First-principles data

crystal; space group; case; method; remark; result; lab value
BiTaO4 (bismuth tantalate); Pnc2, no. 30; -; evGW@r2SCAN; -; "computed largest Eg near the Fermi energy 4.912 eV; computed occupied-unoccupied gap 4.912 eV"; BiTaO4 (P-1): band gap 3.06 eV (powder, UV-vis diffuse reflectance)
ZnBa2O3; C2/c, no. 15; Na_Ba center (site 2 of 2), substituted fraction x = 1/8; HSE06; doubtful: it includes the strain energy of another functional's geometry; energy of substitution 4.6 eV; -
Pt2MoSiGe2; Pmc21, no. 26; -; HSE06; -; electronic DOS in a window of about ±0.4 eV centered on the Fermi energy 0.181 states/eV per atom; -
Pt3TeSe3S2; Cm, no. 8; -; PET-OMat-S (machine-learned potential); doubtful: it includes the strain energy of another functional's geometry; excess enthalpy over a mechanical mixture of Cm Pt3TeS5 and Cm Pt3TeSe5 7.824 meV/atom; -
kyanite (Al2SiO5); P-1; Hg substituting for Al (site 2 of 4), 1 in 8; B3PW91; -; "computed largest Eg near the Fermi energy 3.914 eV; computed occupied-unoccupied gap 1.664 eV; net spin magnetization integrated over the cell 1 μB; highest spin magnetic moment among all atomic sites 0.307 μB"; undoped Al2SiO5 (kyanite, P-1): band gap 9.4 eV (300 K, normal-incidence specular reflectance)
CoSeBr; C2/m, no. 12; nanosheet, 4-layer; rVV10; -; harmonic mean of the directional hole effective masses 2.026 m_e; -
Al2ZnAu2; Pmmn, no. 59; -; r2SCAN-L; doubtful: it includes the strain energy of another functional's geometry; ΔHf -0.3 eV atom⁻¹; -
InNa4Br5; -; thin (100)-oriented layer, ~14 Å slab cut parallel to {310} of the cubic parent structure, with Li occupying the outermost Na sites; r²SCAN; -; conduction band minimum below the vacuum level 2.0 eV; -
Co2RbSe2; I4/mmm, no. 139; -; PBEsol; -; net spin moment 0.3 μB per atom; -
CaMnOS; Cmc21; (100) surface, 9.4 Å film; r2SCAN+rVV10; "not the ground state; doubtful: it includes the strain energy of another functional's geometry"; surface energy 1.0 J/m^2; -
RuCoSc2C4; P-4m2, no. 115; -; r2SCAN+rVV10; -; volume per atom 11 Å³/atom; -
Fe10PtMn; P1, no. 1; -; PBEsol; doubtful; "electronic DOS in a window of about ±0.4 eV centered on the Fermi energy 1.162 states/eV per atom; spin polarisation near the Fermi level 5.17 %; highest spin magnetic moment among all atomic sites 1.149 μB; excess enthalpy over a mechanical mixture of Cm MnFe5 and Cm PtFe5 14.78 meV/atom"; -
Mn2Fe4Pt3Ni3; P4mm; -; r²SCAN; -; "electronic DOS in a window of about ±0.4 eV centered on the Fermi energy 0.661 states/eV per atom; spin polarisation near the Fermi level -56.41 %; modulus of rigidity (Hill average) 75.57 GPa; VRH Young's modulus 198.8 GPa; C11 289.4 GPa; C12 80.11 GPa"; -
CoPd3; R-3m; (11-20) surface, 5.4 Å film; r²SCAN; doubtful: it includes the strain energy of another functional's geometry; surface energy 1.8 J/m^2; -
HgCd5S6; P2, no. 3; N_S center (next to 4 Cd), substituted fraction x = 1/12; r²SCAN; -; energy of substitution 4.1 eV; -
Sn5In4; C2/m, no. 12; -; PBEsol; -; volume per atom 26 Å³/atom; -
L12 Pt3Ti; -; (311) surface plane, 4.7-Å-thick slab; HSE06; -; electronic DOS in a window of about ±0.2 eV centered on the Fermi energy 0.388 states/eV per atom; -
Au3Sn2Sb; -; (110) film, about 13 Å thick (on the ordered crystal's own axes), with Ge for the outermost Sn; r²SCAN; -; vacuum work function 4.7 eV; -
AlFeMnMoV; R3m, no. 160; -; HSE06; -; electronic DOS in a window of about ±0.4 eV centered on the Fermi energy 0.360 states/eV per atom; -
Ta5Mo4Co; P4/mmm; (110) surface, 9.0 Å film; r²SCAN; -; surface energy 2.8 J/m^2; -
GaAl4P2As3; R3m; (11-20) surface, 5.9 Å film; PBEsol; -; surface energy 0.9 J/m^2; -
Ti2HfC; Cmmm, no. 65; (100) surface plane, 9.2-Å-thick slab; r²SCAN; -; vacuum work function 4.1 eV; -
Nb2TiC; P63/mmc, no. 194; (10-10) surface plane, 10.6-Å-thick slab; SevenNet-0 (machine-learned potential); -; surface energy 2.6 J/m^2; -
ordered Bi2Se0.5Te2.5; C2/m, no. 12; (010) surface plane, 8.7-Å-thick slab; LDA; -; ionisation energy 5.0 eV; -